DFT results

PBE+rVV10L gives the (110) surface of IrCuAl2 (Cmme) (10.8 Å film) (remark: doubtful: it includes the strain energy of another functional's geometry) a surface energy γ of 1.8 J m⁻².

PET-OMat-S (machine-learned potential) predicts that the (11-20) face of In2PAs (R-3m) (3.9 Å thick) has a surface energy γ of 0.3 J m⁻².

SCAN predicts that Ni_Li in RbLiO (P6_3/mmc) (on 1 of 8 sublattice sites) has a total magnetic moment per cell of 1 μB and a maximum local spin moment of 0.900 μB.

PBE gives ScLaPd2Sb4 (P4mm) a calculated E_gap of 0.0 eV.

HSE06@PBE gives a free-standing 2D crystal of Bi2Sb2Se3Te3 (Pm) (1-layer-thick film) a calculated direct band gap of 1.422 eV.

rev-vdW-DF2 gives a sheet of H2FeO2 (P-3m1) (2 layers) a vacuum work function of 2.1 eV.

WC predicts that the (11-20) surface of TaCu (R-3m) (6.9 Å film) (remark: doubtful) has a mean density of states in a window of roughly ±0.2 eV centred on EF of 0.809 states/eV per atom.

PBE gives Hg_Al in AlGa3As4 (Pm-3m) (on 1 of 4 sublattice sites) a mean density of states in a window of roughly ±0.4 eV centred on EF of 0.493 states/eV per atom.

PBEsol predicts that InBAl2SbP3 (Pmm2) has an average distance between each P atom and its closest neighbour of 2.104 Å.

PBE predicts that TiHfNbC3 (P3m1) has a bulk modulus K of 261 GPa.

r²SCAN predicts that neutral As_Zr in TiP-type ZrAs (Zr-rich environment, 32 atoms per supercell) (remark: doubtful: it includes the strain energy of another functional's geometry) has a formation enthalpy of 6.5 eV.

LDA gives the (001) face of tetragonal LaC2 (19.6 Å thick) a surface energy γ of 1.1 J m⁻².

PBEsol gives the (11-20) face of SnGe2SeTe2 (P3m1) (8.4 Å thick) a mean nearest-neighbour distance of 2.718 Å, a film thickness measured between the outermost atomic centers of 6.633 Å and a shortest interatomic contact of 2.580 Å.

PBEsol gives ZrTiSi2O8 (P1) (remark: doubtful) an atomic volume of 18 Å^3/atom.

r²SCAN gives the (010) face of Hf2Ti2NbN5 (Imm2) (8.8 Å thick) (remark: doubtful) a mean density of states in a window of roughly ±0.2 eV centred on EF of 0.357 states/eV per atom.

PET-OMat-S (machine-learned potential) predicts that the (110) surface of HfZrN2 (P4/mmm) (4.5 Å film) has a surface energy γ of 1.2 J m⁻².

PBE+D3(BJ) predicts that NaBiCl4 (C2/m) has an atomic volume of 28 Å^3/atom.

HSE06@PBE predicts that the (100) face of cotunnite-type CaH2 (8.9 Å thick) has a calculated E_gap of 4.3 eV.

PET-OMat-S (machine-learned potential) gives RuNiSi4 (P4/mmm) a bulk modulus K of 152 GPa.

PBEsol+D3(BJ) gives the (001) surface of SrCaGe (Pnma) (18.4 Å film) (remark: doubtful: it includes the strain energy of another functional's geometry) a surface energy γ of 1.0 J m⁻².

SevenNet-0 (machine-learned potential) predicts that the (100) face of SrAg2Si2 (I4/mmm) (6.5 Å thick) has a surface energy γ of 0.7 J m⁻².

r²SCAN gives YMn6Si4Ge2 (P6/mmm) a magnetic moment per atom of 1.0 Bohr magnetons per atom.

PBEsol predicts that CsK3Ag4Ti2Te8 (Amm2) has a mixing energy relative to Cs2Ag2TiTe4 and K2Ag2TiTe4 in the P42/mcm structure of 2.042 meV/atom.

HSE06 gives the (010) face of MgZn2O3 (Imm2) (14.7 Å thick) a calculated direct band gap of 3.218 eV. Experimentally, MgZn2O3 (alloy, P63mc) has a band gap of 3.99 eV (film, optical transmission).